| Formula | Symmetry | System | Functional | Calculated band gap [eV] | experiment |
|---|---|---|---|---|---|
| Mg3PAs | Cmme | -3% biaxial strain in the (100) plane | PBEsol+D3(BJ) | 0.64 | - |
| Pd2TeSe | P-6m2 | - | GGA-PBEsol | 0.00 | - |
| Ge3Si3N8 | Imm2 | +2% biaxial strain in the (001) plane, other dimensions held | GLLB-SC | 3.61 | - |
| BiAs6 | C2/m | - | WC | 0.00 | - |
| Cr2OSCl2 | Pmm2 | on the lattice of Cr2OSBr2 | DFT-LDA | 0.18 | - |
| MoSSe | P63mc | +0.8% biaxial strain in the (0001) plane | PBE0 | 1.87 | MoSSe (P3m1): band gap = 1.96 eV (film, 1 layer, 13 K, scanning tunnelling spectroscopy) |
| anatase-type zirconia | - | - | r²SCAN | 4.49 | ZrO2 (phase not stated): band gap = 5.7 eV (approximate) |
| Pb3Sn3STe5 | Pmmm | +1.5% uniaxial strain along [001] | r²SCAN | 0.00 | - |
| L12 Fe3Ga | Pm-3m | spins ferromagnetic | GGA-PBEsol | 0.00 | - |
| Hf3Si3N8 | C2 | at 5 GPa | HSE06@PBE | 2.99 | - |
| Sc2BaSnO6 | R3 | - | GGA-PBE | 2.89 | - |
| TaNbC | P3m1 | P3m1 order with 50% unlike pairs | MS2 | 0.00 | - |
| MgZn3O4 | Pmm2 | +0.75% biaxial strain in the (001) plane | HSE06@PBE | 2.90 | Mg0.25Zn0.75O (alloy, wurtzite, P63mc): band gap = 3.8 eV (film, 300 K, optical absorption) |
| NbW2CN2 | Cm | +0.75% biaxial strain in the (001) plane | r²SCAN | 0.00 | - |
| Ba2Au3Sb3O8 | R32 | at 7.5 GPa | revTPSS | 0.00 | - |
| GaAlAs2 | Cm | - | DFT-LDA | 0.86 | - |